VPt$_{3}$ (space group Pmmn) by DFT (LDA) (remark: doubtful: it includes the strain energy of another functional's geometry) → formation energy per atom -0.45 eV/atom; vs measured: VPt3 (I4/mmm): formation enthalpy = -110 kJ/mol (direct synthesis calorimetry at 1473 K)
CaPdO3 (space group P63mc) by r²SCAN+rVV10 → hole effective mass m$_{h}$* harmonically averaged over directions 2.043 m_e
GdMn2Si2 (space group I4/mmm), +1.6% biaxial strain in the (001) plane, other dimensions held by DFT (r2SCAN) → max. atomic spin moment m$_{s}$ 6.810 μ_B
C11b Cr$_{2}$Al, uniaxial strain ∥ [100]: +1% by DFT-PBEsol → V/N 12.3 Å³/atom
titanium orthosilicate (TiSiO$_{4}$) (space group Cmmm), lattice parameters set to GeSiO$_{4}$ values by DFT (r2SCAN) → mean nearest-neighbor separation 1.779 Å, ⟨d$_{NN}$⟩ (Ti site, 6-fold coordination) 1.902 Å
Ag$_{3}$Rh$_{3}$Ni$_{6}$Al$_{4}$ (space group Cm) by hybrid DFT (HSE06) → calculated bandgap 0.00 eV
CrFe2Ni5 (space group I4/mmm), -3% biaxial strain in the (001) plane by DFT-PBEsol (remark: doubtful) → N(E) within ~0.2 eV of E$_{F}$ 0.914 states/eV per atom, near-E$_{F}$ spin polarization -64.21 %, max. atomic spin moment m$_{s}$ 2.402 μ_B, strain energy 19.61 meV per atom, mean biaxial stress (tension positive) -10.33 GPa
Nb2Mn3Al (space group P4/mmm), on the lattice of V2Mn3Al by r²SCAN-L → N(E) within ~0.2 eV of E$_{F}$ 0.736 states/eV per atom, near-E$_{F}$ spin polarization -54.91 %, max. atomic spin moment m$_{s}$ 1.418 μ_B
PdAu$_{2}$ (space group C2/m), uniaxial strain ∥ [010]: -1.2% by DFT-PBEsol (remark: doubtful) → strain energy 0.496 meV per atom
K$_{6}$Fe$_{2}$O$_{5}$ (space group Cm) by DFT-PBEsol (remark: doubtful) → hole effective mass m$_{h}$* harmonically averaged over directions 6.952 m_e
KSeO$_{4}$ (space group P$\bar{1}$), uniaxial strain ∥ [100]: +0.75% by DFT-PBEsol → calculated bandgap 3.14 eV
MoMnIrGe (space group F-43m), +2% uniaxial strain along [001] by DFT (r2SCAN) (remark: doubtful) → V/N 14.1 Å³/atom
TaAu$_{3}$ (space group P$\bar{6}$m2) by DFT-PBEsol → calculated bandgap 0.00 eV
ordered GaAs$_{0.5}$P$_{0.5}$ (space group Pmc2$_{1}$) by PET-OMAD-S+D3(BJ) (machine-learned potential) → V/N 20.7 Å³/atom
BaLa2Cu (space group R-3m) by DFT-PBEsol → N(E) within ~0.2 eV of E$_{F}$ 1.483 states/eV per atom, average v$_{F}$ 2.083 10⁵ m/s, polycrystalline shear modulus in the Voigt-Reuss-Hill approximation 4.96 GPa, modulus of elasticity (Hill average) 13.64 GPa, elastic modulus C$_{11}$ 25.50 GPa, elastic modulus C$_{12}$ 12.00 GPa
FeMoSe$_{4}$Cl (space group P4/nmm) by r²SCAN+rVV10 → net magnetization 0.08 μB/atom
GeSbTe$_{3}$ (space group R3m), +1.5% (0001) biaxial strain by vdW-DF2 → N(E) within ~0.2 eV of E$_{F}$ 0.603 states/eV per atom
Mn$_{4}$Fe$_{3}$Al (space group Immm) by DFT (r2SCAN) (remark: doubtful: it relaxed to a cell whose proportions differ from the given one's by over 8%) → N(E) within ~0.2 eV of E$_{F}$ 0.584 states/eV per atom, near-E$_{F}$ spin polarization -37.27 %, max. atomic spin moment m$_{s}$ 3.628 μ_B
VMnCo$_{4}$Ga$_{2}$ (space group R$\bar{3}$m), R$\bar{3}$m configuration, 50% heteroatomic pairs by DFT (r2SCAN) → N(E) within ~0.4 eV of E$_{F}$ 0.566 states/eV per atom, near-E$_{F}$ spin polarization 28.64 %, max. atomic spin moment m$_{s}$ 3.307 μ_B, total energy with respect to the R$\bar{3}$m configuration with 100% unlike-atom pairs 59.65 meV per atom
Hg$_{3}$Bi$_{2}$S$_{2}$Cl$_{8}$ (space group C2/m), -0.8% (100) biaxial strain by r²SCAN+D3(BJ) → hole effective mass m$_{h}$* harmonically averaged over directions 1.686 m_e, strain energy 0.691 meV per atom, mean biaxial stress (tension positive) -0.411 GPa
Ti$_{2}$VAu (space group Ama2) by DFT (r2SCAN) → V/N 15.6 Å³/atom
NiAgGa4 (space group P4/mmm), -1% uniaxial strain along [001] by DFT-PBEsol → V/N 16.6 Å³/atom
Pd$_{2}$Ge (space group P$\bar{6}$2m), lattice parameters set to Ni$_{2}$Ge values by DFT (LDA) → calculated bandgap 0.00 eV
Ni$_{3}$Ga (space group I4/mmm), uniaxial strain ∥ [110]: +1.5% by DFT (r2SCAN) → average v$_{F}$ 1.818 10⁵ m/s, strain energy 0.781 meV per atom, uniaxial tensile stress (negative in compression) 1.872 GPa